Computed values

When GaHgMn2 (#123) is calculated with DFT (PBEsol), the formation energy is 0.16 eV atom⁻¹.
We ran HSE06 hybrid DFT on Ga2AlSn6N3 (#12) and found that its formation energy is 0.48 eV atom⁻¹.
We ran DFT (PBEsol) on Cu3Co3Mo4 (#156) and found that its formation energy is 0.31 eV atom⁻¹.
We ran MACE-MPA-0 (machine-learned potential) on Ga8N3As4Sb (#156) and found that its formation energy is -0.08 eV atom⁻¹.
When C10H8BI2N2 (#2) is calculated with DFT-LDA, the formation energy is -0.19 eV atom⁻¹.
We ran r2SCAN meta-GGA on Pd2In3 (P63/mmc) and found that its formation energy is -0.43 eV atom⁻¹. When Pd2In3 (P-3m1) is measured, the formation enthalpy is -285 kJ/mol (at 300 K, by direct drop calorimetry).
We ran PET-OMat-S (machine-learned potential) on AlCdAg6 (#123) and found that its formation energy is -0.06 eV atom⁻¹.
When Ag4Cu5 (I4/mmm) is calculated with DFT-LDA (remark: doubtful: it includes the strain energy of another functional's geometry), the formation energy is 0.07 eV atom⁻¹.
When InCuAg (#187) is calculated with PET-OMat-S (machine-learned potential), the formation energy is 0.08 eV atom⁻¹.
When Zr2N2Te (P63/mmc) is calculated with PET-OMAD-S (machine-learned potential), the formation energy is -1.58 eV atom⁻¹.
We ran OFR2 on MgIr2Sn2 (P-3m1) and found that its formation energy is -0.34 eV atom⁻¹.
We ran r2SCAN meta-GGA on Sr5Ge3O8 (#107) and found that its formation energy is -2.23 eV atom⁻¹.